When Rh₉MoV₂ (R3m, no. 160) is calculated with r2SCAN, the Drude plasma energy ħΩ_p is 4.35 eV, the rms electron group velocity at EF is 4.11 ×10⁵ m/s, the bulk resistivity × electron mean free path is 11.7 ×10⁻¹⁶ Ω m², the ħω_p,min is 3.66 eV, the max. plasma freq. is 4.66 eV and the product of resistivity and electron mean free path along the most favourable axis is 10.9 ×10⁻¹⁶ Ω m².
We ran r2SCAN on AlBe₃H₉ (Cc, no. 9) and found that its splitting of the top two valence bands is 0.09 eV.
When HgP2 (P63/mmc) is calculated with r2SCAN+rVV10, the V/N is 22 Å^3/atom.
We ran r2SCAN+rVV10 on SnAg₃Se₂S₂ (C2, no. 5) and found that its R(450 nm) is 17 %, its R(550 nm) is 21 %, its R(633 nm) is 20 % and its R(650 nm) is 18 %.
We ran r2SCAN on Al₂MgLa₈ (Immm, no. 71) and found that its interband contribution to ε2 at 3 eV is 9.2 and its interband contribution to ε2 at 5 eV is 4.3.
We ran r2SCAN+U on calcium chromite (Cmcm, no. 63) and found that its maximum sphere-projected spin moment is 2.39 Bohr magnetons and its total energy of the lowest non-AM ordering minus that of the lowest AM ordering is -19 meV per magnetic atom. As measured, CaCr2O4 (Pnma) has an ordered moment of 2.88 μB (for Cr, 1.5 K, neutron powder diffraction).
We ran HSE06 on iron phosphate (Pc, no. 7) and found that its calculated Eg is 4.4 eV.
When TiH₂Cl₃ (P6₃/mmc, no. 194) is calculated with r2SCAN+U+rVV10, the nearest-neighbour H–H distance is 0.74 Å and the Ti–Cl nearest-neighbor distance is 2.42 Å.
When Ga₂RuLi (Fm3̄m, no. 225) is calculated with r2SCAN, the V/N is 14 Å^3/atom. Measurements on it find a volume of 14.03 Å³/atom (diffraction).
We ran r2SCAN on IrRh₂Ge₄ (C2/m, no. 12) and found that its number of 4d electrons per rhodium atom in filled states is 8.4, its occupied Rh 4d band center relative to the Fermi level is -2.80 eV, its number of 5d electrons per iridium atom in filled states is 8.1, its occupied Ir 5d band center relative to the Fermi level is -3.29 eV, its number of 4s electrons per germanium atom in filled states is 1.5 and its occupied Ge 4s band center relative to the Fermi level is -8.68 eV.
When Zn₆Y₂Ba (P6/mmm, no. 191) is calculated with r2SCAN, the Drude plasma energy ħΩ_p is 4.13 eV, the rms electron group velocity at EF is 4.94 ×10⁵ m/s, the bulk resistivity × electron mean free path is 15.5 ×10⁻¹⁶ Ω m², the ħω_p,min is 3.86 eV, the max. plasma freq. is 4.62 eV and the product of resistivity and electron mean free path along the most favourable axis is 11.2 ×10⁻¹⁶ Ω m².
We ran r2SCAN+rVV10 on CuZn2F8 (P-1) and found that its n-type DOS effective mass is 20 m0, its effective density of states in the conduction band at 300 K is 2.3e+21 per cm³, its separation between the lowest conduction band and the next one of the same spin is 0.56 eV, its effective hole mass is 5.4 m0, its m*_DOS,h is 9.2 m0 and its effective valence band density of states (300 K) is 7e+20 per cm³.